Computed values

Q: What does DFT-r2SCAN give for PdAg3 [I4/mmm] (remark: doubtful)?
A: The average Fermi velocity is 11.19 10⁵ m/s.

Q: What does rMS-RPBEl give for trigonal Mo$_2$V$_2$SSe$_7$ [P3m1, No. 156]?
A: The magnetic moment is 0.2 μ_B/atom.

As measured, unstrained Ni0.5Pt0.5 (alloy, Fm-3m) has an ordered moment of 0.28 μB (for Ni, magnetic diffuse neutron scattering).
Task: estimate the rev-vdW-DF2 result for NiPt [R-3m] (+2.25% biaxial strain in the (10-10) plane).
Answer: density of states within about 0.2 eV of the Fermi energy 1.553 states/eV per atom, average Fermi velocity 3.163 10⁵ m/s, spin polarization around the Fermi energy -66.62 % and largest on-site spin moment 0.766 Bohr magnetons

Measurements on unstrained V2O3 (R-3c) find an ordered moment of 1.2 μB (for V).
Task: estimate the DFT (LDA) result for corundum V$_2$O$_3$ (biaxial ε$_∥$ = -3%, (10$\bar{1}$0) plane).
Answer: density of states within about 0.2 eV of the Fermi energy 0.880 states/eV per atom, spin polarization around the Fermi energy -0.11 % and largest on-site spin moment 0.501 Bohr magnetons

Q: What does MACE-MPA-0+D3(BJ) (machine-learned potential) give for HfZr2TiO8 [Pm] (+1% biaxial strain in the (001) plane)?
A: The mean atomic volume is 20 Å^3/atom.

Q: What does r²SCAN+rVV10 give for MnRh2 [C2/m] (remark: not the ground state)?
A: The density of states within about 0.2 eV of the Fermi energy is 1.021 states/eV per atom, the spin polarization around the Fermi energy is 41.37 % and the largest on-site spin moment is 3.825 Bohr magnetons.

Q: What does DFT-HSE06 give for CuAlBr4 [I-4] (remark: doubtful)?
A: The hole effective mass m$_h$* harmonically averaged over directions is 2.740 m0.

Task: estimate the DFT-PBEsol result for tetragonal Fe$_2$Sr$_2$OS$_2$Cl$_2$ [I4/mmm, No. 139].
Answer: lowest zone-center optical phonon frequency (negative if imaginary) -49.99 cm^-1

In experiments on unstrained MgGeO3 (Pbca), the optical gap is 5.68 eV (polycrystal, 295 K, diffuse reflectance).
Task: estimate the DFT-PBEsol result for post-perovskite MgGeO$_3$ [Cmcm, No. 63] (biaxial ε$_∥$ = +2%, (010) plane).
Answer: calculated smallest valence-to-conduction band gap at the same k-point 2.455 eV

Q: What does DFT-r2SCAN give for tetragonal Ca-Ga compound CaGa$_6$ [P4/mmm, No. 123]?
A: The mean atomic volume is 20 Å^3/atom.

Task: estimate the r²SCAN+D3(BJ) result for Hf2TiSe3Te3 [P3m1] (at 2 GPa).
Answer: mean atomic volume 25 Å^3/atom

Q: What does PBEsol+SOC give for orthorhombic Co-Cu-Pt compound CoCuPt$_8$ [Cmmm, No. 65]?
A: The density of states within about 0.4 eV of the Fermi energy is 1.363 states/eV per atom, the largest on-site spin moment is 1.883 Bohr magnetons and the largest orbital moment magnitude on any atom is 0.089 Bohr magnetons.

Task: estimate the DFT (LDA) result for TaAu2 [I4/mmm].
Answer: mean atomic volume 17 Å^3/atom

Q: What does DFT-r2SCAN give for trigonal Ca$_2$GdO$_3$ (calcium gadolinium oxide) [P$\bar{3}$m1, No. 164] (remark: not the ground state)?
A: The C$_{13}$ is 80.57 GPa, the C$_{33}$ is 229.4 GPa, the C$_{44}$ is 92.49 GPa, the largest on-site spin moment is 7.028 Bohr magnetons, the polycrystalline Poisson's ratio ν (Hill average) is 0.234 and the longitudinal sound velocity v$_l$ (polycrystalline) is 6.502 km s⁻¹.

Q: What does r²SCAN+rVV10 give for trigonal AcF$_2$I [P$\bar{3}$m1, No. 164]?
A: The calculated energy band gap is 4.8 eV.

Task: estimate the vdW-DF result for tetragonal Nb-Mo-Ir compound NbMo$_5$Ir$_2$ [P$\bar{4}$m2, No. 115].
Answer: density of states within about 0.2 eV of the Fermi energy 1.176 states/eV per atom